{"compound": "LiSrTiH6", "space_group": "#216", "method": "PET-OMat-S+D3(BJ) (machine-learned potential)", "enthalpy of formation [eV atom⁻¹]": -0.2}
{"compound": "B4PAs2Sb", "space_group": "Pmm2", "method": "GW (G0W0@PBE)", "calculated electronic band gap [eV]": 1.2}
{"compound": "In4Se3S", "space_group": "#156", "system": "ε_biax = +1.5% in the (0001) plane", "method": "optB88-vdW", "remark": "doubtful: the gap is so narrow that the bands may be crossed or inverted", "calculated smallest direct gap [eV]": 0.142}
{"compound": "WVS2Se2", "space_group": "#156", "system": "+2.4% equibiaxial strain in (0001), other strain components zero", "method": "rev-vdW-DF2", "mean nearest-neighbour (NN) spacing [Å]": 2.448, "minimum first-shell coordination distance d_min of W [Å]": 2.438, "distance from W to its farthest first-shell neighbor [Å]": 2.557}
{"compound": "Ti2TaMo3", "space_group": "Cmmm", "method": "EAM (force field)", "atomic volume [Å³ per atom]": 17}
{"compound": "GaSc4Al2N7", "space_group": "I4mm", "system": "+2.25% biaxial strain in the (110) plane, other dimensions held", "method": "PET-MAD-S 1.6+D3(BJ) (machine-learned potential)", "E_strained − E_unstrained [meV atom⁻¹]": 15.76, "mean in-plane normal stress in the tension-positive convention [GPa]": 10.30}
{"compound": "InGaSeTe", "space_group": "#160", "system": "ε_biax = +2.4% in the (0001) plane", "method": "RPBE+D3", "E_strained − E_unstrained [meV atom⁻¹]": 7.619, "mean in-plane normal stress in the tension-positive convention [GPa]": 1.662}
{"compound": "Rb2MnTe2", "space_group": "#72", "system": "ε_biax = -1.5% in the (001) plane", "measured": "unstrained Rb2MnTe2 (Ibam): volume 39.08 Å³/atom (diffraction)", "method": "PBE", "atomic volume [Å³ per atom]": 40}
{"compound": "LaCo3As3", "space_group": "#194", "method": "PBE", "atomic volume [Å³ per atom]": 18}
{"compound": "Sn2C", "space_group": "#74", "method": "LDA", "atomic volume [Å³ per atom]": 20}
{"compound": "Mg2Zn2Se3Te", "space_group": "#8", "method": "PBE", "wavenumber of the lowest-lying optical phonon at the Brillouin zone centre (negative if imaginary) [1/cm]": 47.92}
{"compound": "La2Ag4TlCd", "space_group": "#123", "method": "PBE", "atomic volume [Å³ per atom]": 24}